Calculated properties

crystal & space group & case & method & remark & result & experiment \\
\hline
LiSr2Fe2N3 & C2/c & - & HSE06 hybrid DFT & - & computed smallest valence-to-conduction band separation at the same k-point 1.63 eV & - \\
rhombohedral B$_2$CdO$_6$Ti & R$\bar{3}$, No. 148 & - & HSE06 hybrid DFT & - & formation energy -2.47 eV/atom & - \\
tetragonal Al$_4$GeSb$_2$Te & I$\bar{4}$2m, No. 121 & - & HSE06+D3 & - & V/N 26.9 Å3/atom & - \\
rhombohedral Cs$_3$Cu$_3$P$_2$ & R$\bar{3}$m, No. 166 & - & r2SCAN meta-GGA & - & D$_{calc}$ 4.68 g/cm³; formation energy with respect to competing phases -37 meV/atom; cohesive energy 2.95 eV/atom & - \\
trigonal Mg$_2$N$_2$Sr & P$\bar{3}$m1, No. 164 & - & optB86b-vdW & - & computed energy gap 1.87 eV & - \\
Ir3Te2Se6 & R-3 & - & r2SCAN meta-GGA & - & total magnetic moment per atom 0.00 μB/atom & - \\
Gd6WO12 & R-3 & - & r2SCAN meta-GGA & - & formation energy -3.53 eV/atom & Gd6WO12 (phase not stated): formation enthalpy = -6410.3 kJ/mol, or -3.4968 eV/atom (298 K) \\
tetragonal As$_2$CaO$_6$ & P4$_2$/mnm, No. 136 & - & r2SCAN meta-GGA & - & D$_{calc}$ 4.99 g/cm³; cohesive energy 4.32 eV/atom & - \\
rhombohedral B$_6$Rh$_{12}$Sr & R$\bar{3}$m, No. 166 & (13$\bar{4}$1) face & r2SCAN meta-GGA & - & γ$_{surf}$ 2.03 J/m2 & - \\
V2Si2O7 & P-1 & - & Boltzmann equation in the hybrid HSE06 & without scattering by spins & κ$_L$,max/κ$_L$,min at 300 K (HSE06, BTE) 1.05; κ$_L$ along the lowest-κ direction at 300 K (HSE06, BTE) 6.20 W/(m K); average lattice thermal conductivity at 300 K (HSE06) 6.37 W/(m K) & - \\
orthorhombic calcium titanate & - & - & r2SCAN meta-GGA & - & V/N 11.1 Å3/atom & volume = 11.18 Å³/atom (diffraction) \\
θ-Ni2Si & P63/mmc & (0001) surface, no spin & GGA-PBEsol & - & γ$_{surf}$ 2.11 J/m2 & - \\
Mg4Rh7As6 & Im-3m & - & r2SCAN meta-GGA & - & width of the hyperbolic energy window 0.00 eV; minimum principal-axis plasma energy ħω_p,min 2.57 eV; ratio of the two largest principal plasma energies (smaller/larger) 1; reflectivity difference ΔR between polarisations at λ = 633 nm 0 points & - \\
monoclinic Mg$_4$Se$_5$Zn & P2$_1$, No. 4 & (10$\bar{3}$) face & r2SCAN meta-GGA & - & γ$_{surf}$ 0.47 J/m2 & - \\
orthorhombic AlGe$_3$Ti$_2$ & Amm2, No. 38 & (001) face & r2SCAN meta-GGA & - & γ$_{surf}$ 1.16 J/m2 & - \\
tetragonal GeLi$_2$S$_4$Sn & I$\bar{4}$2m, No. 121 & - & r2SCAN meta-GGA & - & formation energy -0.86 eV/atom & - \\
monoclinic Ba$_2$O$_6$SrU & P2$_1$/c, No. 14 & - & r2SCAN meta-GGA & - & modulus of rigidity 41 GPa; modulus of elasticity 108 GPa & - \\
orthorhombic InS$_3$Sc & Cmc2$_1$, No. 36 & - & vdW-DF-cx & - & computed energy gap 1.56 eV & - \\
Li3BiO4 & Pmn21 & - & r2SCAN meta-GGA & - & modulus of rigidity 29 GPa; modulus of elasticity 75 GPa & - \\
tetragonal AsOYZn & P4/nmm, No. 129 & - & Boltzmann equation in r2SCAN & - & ratio of coherence conductivity κ$_c$ to total lattice thermal conductivity κ$_L$ at 300 K (BTE with the r2SCAN functional) 3.00 %; ratio of maximum to minimum directional lattice thermal conductivity at 300 K from the Boltzmann transport equation with the r2SCAN functional 2.17; minimum principal component of κ$_{ph}$(300 K) from the BTE at the r²SCAN level 3.02 W/(m K); mean relative phonon linewidth at 300 K (BTE, r2SCAN) 2.40 %; average κ$_L$ (r2SCAN, 300 K) 5.4 W/(m K) & - \\
orthorhombic GdNaO$_6$Ti$_2$ & Pmn2$_1$, No. 31 & - & HSE06 hybrid DFT & - & computed smallest valence-to-conduction band separation at the same k-point 4.06 eV; computed band gap in the presence of spin-orbit coupling 3.99 eV & - \\
cubic La$_4$Te$_3$Tl & Pm$\bar{3}$m, No. 221 & - & r2SCAN+rVV10 & - & formation energy -1.55 eV/atom & - \\
hexagonal cadmium selenide & P6$_3$mc, No. 186 & - & HSE06 hybrid DFT & - & V/N 29.0 Å3/atom & - \\
orthorhombic CaMnO$_4$Sn & Pmc2$_1$, No. 26 & - & r2SCAN+U & - & D$_{calc}$ 5.48 g/cm³; formation energy with respect to competing phases 25 meV/atom & - \\
In7AlAs8 & F-43m & - & HSE06 hybrid DFT & - & computed energy gap 0.70 eV & - \\
tetragonal Ir$_4$Mg$_3$Ta & P4/mmm, No. 123 & (112) face & r2SCAN meta-GGA & - & γ$_{surf}$ 2.26 J/m2 & - \\
rhombohedral SSn$_5$Te$_4$ & R3m, No. 160 & (10$\bar{1}$4) face & r2SCAN+rVV10 & - & γ$_{surf}$ 0.37 J/m2 & - \\
BaSn(PO4)2 & C2/m & - & DD-r2SCANH with spin-orbit coupling & - & DD-r²SCANH direct–fundamental gap difference E$_g$,dir − E$_g$ 0.19 eV & - \\
La2Sc2Si2O & I4/mmm & - & r2SCAN meta-GGA & - & formation energy -1.56 eV/atom & - \\
tetragonal Fe$_3$Ir & P4/mmm, No. 123 & (100) face & r2SCAN meta-GGA & - & γ$_{surf}$ 2.53 J/m2 & - \\
orthorhombic Ag$_3$In$_2$K & Cmcm, No. 63 & - & r2SCAN meta-GGA & - & incompressibility 40 GPa & - \\
monoclinic N$_5$Zr$_4$ & C2/m, No. 12 & - & r2SCAN meta-GGA & - & incompressibility 217 GPa & - \\